Calculated properties

B5P2AsSb2 in #44, Si_Sb center (site 1 of 2), 1 in 10 / LMBJ / calculated widest band gap in the vicinity of the Fermi level: 0.980 eV / calculated HOMO-LUMO gap: 0.000 eV
Mn3O4 in I41/a, neutral O vacancy, 28-atom cell / B3PW91 / calculated widest band gap in the vicinity of the Fermi level: 1.696 eV / calculated HOMO-LUMO gap: 1.696 eV / total spin moment ms of the cell: 12 Bohr magnetons / largest local magnetic moment (spin contribution): 4.559 Bohr magnetons
Sn3PS4F3 in R3, neutral Sn-on-S antisite (site 2 of 2), 33-atom cell / DD-PBE0 / calculated widest band gap in the vicinity of the Fermi level: 1.557 eV / calculated HOMO-LUMO gap: 1.557 eV
YInO3 in Pnma, Ga substituting for In, 25% Ga / DD-r2SCANH / calculated widest band gap in the vicinity of the Fermi level: 5.547 eV / calculated HOMO-LUMO gap: 5.547 eV [lab value: undoped YInO3 (P63cm): band gap 3.8 eV (powder, diffuse reflectance edge)]
RuAgF6 in #148, neutral V_Ru center, 32-atom cell / HSE / calculated widest band gap in the vicinity of the Fermi level: 0.585 eV / calculated HOMO-LUMO gap: 0.000 eV / total spin moment ms of the cell: 8 Bohr magnetons / largest local magnetic moment (spin contribution): 2.201 Bohr magnetons
Sn3Si4Ge7 in #44, neutral Ge_Si center (site 1 of 4), 28-atom cell / HSE / calculated widest band gap in the vicinity of the Fermi level: 0.484 eV / calculated HOMO-LUMO gap: 0.484 eV
delafossite CuAlO2 in #166, Se_Al center, 1 in 7 / HISS / calculated widest band gap in the vicinity of the Fermi level: 2.523 eV / calculated HOMO-LUMO gap: 2.523 eV / total spin moment ms of the cell: 1 Bohr magnetons / largest local magnetic moment (spin contribution): 0.372 Bohr magnetons
InGa5Sb6 in #156 / r2SCANh / calculated widest band gap in the vicinity of the Fermi level: 0.535 eV / calculated HOMO-LUMO gap: 0.535 eV